Calculated properties

Mo2Ag6O7F3Cl in P3m1, no. 156 was studied in GW (G0W0 from r²SCAN), where its calculated largest eigenvalue gap in the neighborhood of the Fermi level equals 2.907 eV and its calculated occupied-unoccupied gap equals 2.907 eV.

Within hybrid DFT (HSE06), a Ge_Cu center in 2H-AlCuO2 (1 of 8 replaced) is found to have a calculated largest eigenvalue gap in the neighborhood of the Fermi level of 0.857 eV and a calculated occupied-unoccupied gap of 0.000 eV.

Within hybrid DFT (HSE06), AgAuC4N4 in P2/c, no. 13 is found to have a calculated largest eigenvalue gap in the neighborhood of the Fermi level of 4.381 eV and a calculated occupied-unoccupied gap of 4.381 eV.

An In_Si center in V2Si2O7 in C2/m, no. 12 (1 of 6 replaced) was studied in GAM (remark: doubtful), where its calculated largest eigenvalue gap in the neighborhood of the Fermi level equals 0.207 eV.

A Sb_Si center (next to 3 Ge and 1 Si) in ordered Si0.5Ge0.5 in Amm2, no. 38 (biaxial ε_∥ = +1.5% on (10-10), 25% Sb) was studied in TASK, where its calculated largest eigenvalue gap in the neighborhood of the Fermi level equals 0.490 eV and its calculated occupied-unoccupied gap equals 0.000 eV. As measured, Si0.5Ge0.5 (alloy, amorphous) has an optical gap of 1.43 eV (film, hydrogenated a-Si,Ge:H, about 50 at.% Ge, magnetron sputtered, Tauc plot).

Within hybrid DFT (HSE06), the indium aluminum gallium antimonide InAlGa6Sb8 in Fmm2, no. 42 (large pair separation) is found to have a calculated largest eigenvalue gap in the neighborhood of the Fermi level of 0.781 eV, a calculated occupied-unoccupied gap of 0.781 eV and a defect pairing energy (negative when pairing is favourable) of 0.000 eV.

Within hybrid DFT (HSE06), MgBa2B2O6 in R-3m, no. 166 is found to have a calculated largest eigenvalue gap in the neighborhood of the Fermi level of 6.553 eV and a calculated occupied-unoccupied gap of 6.553 eV.

Within BEEF-vdW, an Al_Ge center (site 1 of 2) in Hf3Ge3N8 in C2, no. 5 (1 of 6 replaced) is found to have a calculated largest eigenvalue gap in the neighborhood of the Fermi level of 1.986 eV and a calculated occupied-unoccupied gap of 0.000 eV.

Within hybrid DFT (HSE06), an As_Pb center (6-fold site) in tetragonal Pb3O4 (1 of 12 replaced) is found to have a calculated largest eigenvalue gap in the neighborhood of the Fermi level of 1.087 eV and a calculated occupied-unoccupied gap of 0.000 eV. In experiments on undoped Pb3O4 (P42/mbc), the band gap is 2.1 eV (powder, optical).

Within DFT-PBEsol, N substituting for O (2-fold site) in Li2SO4 in Cmcm (1 in 24) is found to have a calculated largest eigenvalue gap in the neighborhood of the Fermi level of 5.038 eV and a calculated occupied-unoccupied gap of 0.575 eV.

A P_Se center in ordered HgSe0.25Te0.75 in P-4m2, no. 115 (1 of 4 replaced) was studied in MVS, where its calculated largest eigenvalue gap in the neighborhood of the Fermi level equals 0.824 eV and its calculated occupied-unoccupied gap equals 0.000 eV.

A Ru_Ti center in titanium sulfide TiS3 in P2_1/m, no. 11 (1 of 8 replaced) was studied in DD-RSH-CAM, where its calculated largest eigenvalue gap in the neighborhood of the Fermi level equals 1.539 eV and its calculated occupied-unoccupied gap equals 1.539 eV. As measured, undoped TiS3 (P21/m) has a band gap of 0.9 eV (77 K, photocurrent spectroscopy).

Within hybrid DFT (HSE06), ZnAg2SiTe4 in I-4, no. 82 is found to have a calculated largest eigenvalue gap in the neighborhood of the Fermi level of 1.615 eV and a calculated occupied-unoccupied gap of 1.615 eV.

ThPbI5Br in Cc was studied in rVV10, where its calculated largest eigenvalue gap in the neighborhood of the Fermi level equals 2.415 eV and its calculated occupied-unoccupied gap equals 2.415 eV.

A Mn_Mg center in magnesium molybdenum nitride MgMoN2 in P6_3/mmc, no. 194 (doped with 12.5% manganese) was studied in hybrid DFT (HSE06), where its calculated largest eigenvalue gap in the neighborhood of the Fermi level equals 1.161 eV, its calculated occupied-unoccupied gap equals 1.161 eV, its total magnetization of the cell equals 5 Bohr magnetons and its maximum local spin moment equals 4.252 Bohr magnetons.

A Be_Mg center (site 1 of 2) in magnesium molybdenum indium oxide Mg2MoInO6 in R3, no. 146 (1 of 8 replaced) was studied in PBE0-1/3 (remark: doubtful: the run may have ended in a false, metastable or unconverged electronic or spin state), where its calculated largest eigenvalue gap in the neighborhood of the Fermi level equals 1.978 eV and its calculated occupied-unoccupied gap equals 0.000 eV.

Within HSE06+D3(BJ), Ta2PTe7I2 in P1, no. 1 (large pair separation) (remark: doubtful) is found to have a calculated largest eigenvalue gap in the neighborhood of the Fermi level of 0.224 eV.

BiAlB2O6 in C2 was studied in hybrid DFT (HSE06), where its calculated largest eigenvalue gap in the neighborhood of the Fermi level equals 5.637 eV and its calculated occupied-unoccupied gap equals 5.637 eV.

A Zn_In center (site 1 of 3) in indium aluminum arsenide In5Al2As7 in I-4m2, no. 119 (1 of 10 replaced) was studied in hybrid DFT (HSE06), where its calculated largest eigenvalue gap in the neighborhood of the Fermi level equals 0.834 eV and its calculated occupied-unoccupied gap equals 0.000 eV.

Within r²SCAN+D3(BJ), a Pb_Al center (site 2 of 4) in Al4GaBP6 in P1, no. 1 (1 of 8 replaced) is found to have a calculated largest eigenvalue gap in the neighborhood of the Fermi level of 0.574 eV and a calculated occupied-unoccupied gap of 0.000 eV.

Within hybrid DFT (HSE06), ordered PbS0.75Se0.25 in R-3m, no. 166 is found to have a calculated largest eigenvalue gap in the neighborhood of the Fermi level of 0.827 eV and a calculated occupied-unoccupied gap of 0.827 eV.

A Cl_O center (site 4 of 4) in magnesium zinc oxide Mg3Zn4O7 in Imm2, no. 44 (1 of 14 replaced) was studied in hybrid DFT (HSE06), where its calculated largest eigenvalue gap in the neighborhood of the Fermi level equals 2.963 eV and its calculated occupied-unoccupied gap equals 0.000 eV.

Within DFT (r2SCAN), a v_Te[0] center (site 3 of 3) in beryllium mercury telluride BeHg6Te7 in R3, no. 146 (28 atoms/cell) is found to have a calculated largest eigenvalue gap in the neighborhood of the Fermi level of 0.761 eV and a calculated occupied-unoccupied gap of 0.761 eV.

Tl5HgNb2S8 in I-4m2 (far pair) was studied in DFT (LDA), where its calculated largest eigenvalue gap in the neighborhood of the Fermi level equals 0.860 eV and its calculated occupied-unoccupied gap equals 0.860 eV.